DFT results

BeMgO2 in P3m1, trigonal | SevenNet-0 (machine-learned potential) | polycrystalline shear modulus in the Voigt-Reuss-Hill approximation: 47.98 GPa | aggregate Young's modulus Y (VRH): 128.7 GPa | C11: 191.7 GPa | C12: 107.0 GPa | C13: 87.07 GPa | C33: 282.6 GPa
SnSrHfTiO6 in Pmm2 | DFT (PBEsol) | lowest Γ-point phonon frequency excluding acoustic modes (imaginary reported as negative): -52.45 1/cm
fluorite CaF2 | DFT (PBEsol) | total (electronic + ionic) dielectric constant: 8 [experiment: static permittivity 6.81 (fluorite, at 1 MHz)]
ordered AlP0.5As0.25Sb0.25 in Cm, monoclinic, -1.5% [010] uniaxial strain | PBE0@PBE | calculated direct gap Eg,dir: 2.052 eV
LuSiGeNbO8 in I-4m2, tetragonal | DFT (LDA) (remark: doubtful) | me*: 2.19 m₀
CdZn5S5Se in P3m1, -2% biaxial strain in the (11-20) plane | HSE06@PBE | calculated direct gap Eg,dir: 2.246 eV
SrO2 in Fm-3m, cubic, pressurized to 4 GPa | PET-OMat-S (machine-learned potential) | cell volume per atom: 16 Å^3/atom [experiment: SrO2 (I4/mmm) at ambient pressure: volume 13.76 Å³/atom (diffraction)]
Fe7NiB4 in Amm2, at 5 GPa | DFT (PBEsol) | near-Fermi-level density of states (DOS, window half-width ≈ 0.4 eV): 0.800 states/eV per atom | spin polarisation near the Fermi level: -16.23 % | largest single-site spin moment (m_max): 1.981 μB
Na2Pd3Se4 in Fddd | DFT (r2SCAN) | hole effective mass mh* harmonically averaged over directions: 0.946 m₀
ordered CuIn0.5Ga0.5O2 in P-3m1, trigonal, under biaxial strain of -2.4% in the (0001) plane | DFT (PBE) | lowest Γ-point phonon frequency excluding acoustic modes (imaginary reported as negative): 44.77 1/cm
Co2PtNi in Pmmm, orthorhombic | vdW-DF-cx | cell volume per atom: 12 Å^3/atom
LaB12Pb in P4/mmm, tetragonal | MACE-MPA-0 (machine-learned potential) | incompressibility: 184 GPa